Calculated properties

* 4H-SiC, P63mc (form 1) before relaxation: DFT (PBE) calculated band gap 2.23 eV; vs lab value: band gap = 3.2 eV (4H, indirect)
* monoclinic Ge7Sn (Cm, No. 8): DFT (PBEsol) volume per atom 24.2 Å³ per atom
* rhombohedral Li6MoO6 (R-3, No. 148): PET-MAD-S 1.6 (machine-learned potential) Voigt–Reuss–Hill shear modulus 51.28 GPa, Young's modulus (Voigt–Reuss–Hill average) 130.2 GPa, elastic constant C11 150.8 GPa, elastic constant C12 70.58 GPa, elastic constant C13 60.75 GPa, elastic constant C33 161.1 GPa
* IrNi3Ge2Si2 (Pm), +2% biaxial strain in the (001) plane: DFT (PBEsol) density of states within about 0.2 eV of the Fermi energy 0.305 states/eV per atom, elastic strain energy 8.330 meV per atom, average in-plane stress (tensile positive) 5.014 GPa
* delafossite CuAlO2 (R-3m): PET-OMat-S (machine-learned potential) elastic constant C44 32.89 GPa, Hill-averaged Poisson ratio 0.305, longitudinal sound velocity vl (polycrystalline) 7.286 km s⁻¹, polycrystalline transverse sound velocity 3.861 km s⁻¹, elastic Debye temperature θD 592.4 K
* tetragonal K2MgH4 (I4/mmm, No. 139), +1.2% (001) biaxial strain: LDA (VWN) calculated direct band gap 3.551 eV
* cubic CoPtAl2 (Fm-3m, No. 225), at the lattice parameters of CoNiAl2: DFT (PBE) elastic constant C12 240.7 GPa, elastic constant C44 150.3 GPa, maximum site-projected spin moment 0.855 μB, Hill-averaged Poisson ratio 0.336, longitudinal sound velocity vl (polycrystalline) 6.242 km s⁻¹, polycrystalline transverse sound velocity 3.103 km s⁻¹
* rhombohedral InSbSe2Te (R3m, No. 160): DFT (LDA) volume per atom 26.6 Å³ per atom
* Pb4S3Se (Cmmm), +1.5% biaxial strain in the (001) plane: DFT (PBE) calculated direct band gap 0.471 eV
* orthorhombic MnFe3Ni3Co (Pmm2, No. 25): DFT (r2SCAN) net spin moment 2.02 Bohr magnetons per atom
* Ge5Si3 (Cm), +2% biaxial strain in the (001) plane: PET-MAD-S 1.6 (machine-learned potential) elastic strain energy 8.041 meV per atom, average in-plane stress (tensile positive) 2.828 GPa
* TlGaS2, sheet, +1% biaxial strain in its plane: HSE06@PBE (remark: doubtful) electron affinity 5.15 eV
* trigonal Zn2HgSTe2 (P3m1, No. 156): DFT (PBE) volume per atom 28.9 Å³ per atom
* α-quartz GeO2, (11-20) biaxial strain, ε∥ = +1.5%, ε⊥ = 0: DFT (PBE) elastic strain energy 1.558 meV per atom, average in-plane stress (tensile positive) 1.449 GPa
* NiAs-type TiAs (P63/mmc): PET-MAD-S 1.6 (machine-learned potential) (remark: without LO-TO splitting) highest-frequency Γ mode without LO–TO splitting 267 cm^-1
* monoclinic Ga4Al3N4P3 (Cm, No. 8): DFT (LDA) (remark: doubtful: it includes the strain energy of another functional's geometry) enthalpy of formation -0.67 eV per atom
* monoclinic WTi3O8 (Cm, No. 8), -1.6% (001) biaxial strain: DFT (PBEsol) calculated band gap 0.00 eV
* trigonal Ge5C7 (P3m1, No. 156): GFN1-xTB (tight binding) volume per atom 11.6 Å³ per atom
* LiAgIn2Te4 (I-4): DFT (PBE) enthalpy of formation -0.47 eV per atom
* cubic Ni (Im-3m, No. 229): DFT (PBEsol) volume per atom 10.5 Å³ per atom; vs lab value: Ni (Fm-3m): volume = 10.94 Å³/atom (293 K, diffraction)
* orthorhombic HfZrGe2O8 (C222, No. 21): DFT (PBEsol) volume per atom 12.6 Å³ per atom
* BaReBi2 (I-4m2): DFT (r2SCAN) calculated band gap 0.00 eV
* tetragonal MgSn5O6 (P4mm, No. 99), +2.4% (001) biaxial strain: HSE06@PBE calculated direct band gap 2.236 eV
* rhombohedral GaAlPAs (R3m, No. 160), -0.5% (11-20) biaxial strain: DFT (PBEsol) lattice parameter a 3.921 Å, c 19.18 Å, D_calc 3.935 g/cm3, ⟨dNN⟩ 2.378 Å, minimum first-shell distance around Ga 2.355 Å, maximum distance from Ga to its first-shell neighbors 2.425 Å
* rhombohedral RuCu (R-3m, No. 166): DFT (PBEsol) lowest zone-center optical phonon frequency (negative if imaginary) 136.3 cm^-1
* K2SbNbO6 (Pmm2): DFT (r2SCAN) me* 0.27 m_0
* tetragonal SnSi3 (P-4m2, No. 115), +1.5% (001) biaxial strain: DFT (r2SCAN) volume per atom 23.8 Å³ per atom
* cubic NaAg3Li4S4 (P-43m, No. 215): HSE06@PBE calculated band gap 2.10 eV
* trigonal ScGaN2 (P3m1, No. 156): HSEsol calculated direct band gap 3.255 eV
* La3Mn5ZrO14 (P321): PBE+U lattice parameter a 8.336 Å, c 5.414 Å
* MgO (Pm-3n): DFT (LDA) enthalpy of formation -2.89 eV per atom; vs lab value: MgO (Fm-3m): formation enthalpy = -601.6 kJ/mol (298 K, microcrystal)
* cubic CoCu2 (Fm-3m, No. 225): DFT (LDA) density of states within about 0.2 eV of the Fermi energy 1.799 states/eV per atom, mean Fermi velocity ⟨vF⟩ 1.421 10⁵ m/s, spin polarization near EF -74.78 %, maximum site-projected spin moment 1.239 μB